First-principles data

Compound, Symmetry, Functional, Volume [Å³/atom], experimental value
Au3CuRb4O8, Cm, HSE06, 22, -
Sr2ZnPBi, P21/m, r²SCAN, 31, -
ZnZr2N, Cmcm, HSE06, 16, -
RhZrMg2, P4mm, PBEsol, 19, -
CuPt3CaBa, R3m, SCAN+rVV10, 19, -
Tl3Cs2Cl5, C2/m, r²SCAN, 37, -
Pt3Ge, I4/mcm, HSE12s, 15, -
ZnMoZrHf, P4mm, r²SCAN, 18, -
InAl2Fe3Co6, Immm, r2SCAN+rVV10, 12, -
NiCoPt2Pd, P4mm, PBEsol, 13, -
CrTe2I, C2/m, rVV10, 32, -
Mg2GeSe4, Fd-3m, HSE06, 23, -
Mg2Ca3Ba3, C2/m, PBEsol, 42, -
GaPtCoTi, I-4m2, PET-OMat-S (machine-learned potential), 14, -
Al4Cu2WNb2, Cm, r²SCAN, 15, -
Sn8AuAgNi4, C2/m, r²SCAN, 20, -
Ag2La4O, I4/mmm, MACE-MPA-0 (machine-learned potential), 28, -
AlAuNb, P-6m2, SevenNet-l3i5 (machine-learned potential), 17, -
Cs4MgP2, R-3m, HSE06, 46, -
BiAgSr, P63mc, MACE-MPA-0 (machine-learned potential), 30, BiAgSr (P63/mmc): volume 29.10 Å³/atom (diffraction)
GaAl5P4Sb2, Cm, PET-MAD-S 1.6 (machine-learned potential), 23, -
InAu2Mg3, P4/mmm, OFR2, 19, -
Ti8Mo4Ni3Rh, Pm-3m, PET-OMat-S (machine-learned potential), 15, -
ScLuCl4Br2, C2, optB88-vdW, 27, -